Benchmark for Na2Mn(SeO4)2·2H2O (P21/c)

Volume
- calculated, r2SCAN+U: 11.23 Å³/atom
- experiment: 11.38 Å³/atom (diffraction)

Density
- calculated, r2SCAN+U: 3.29 g/cm³
- experiment: 3.255 g/cm³ (X-ray density)
- experiment: 3.25 g/cm³ (pycnometry)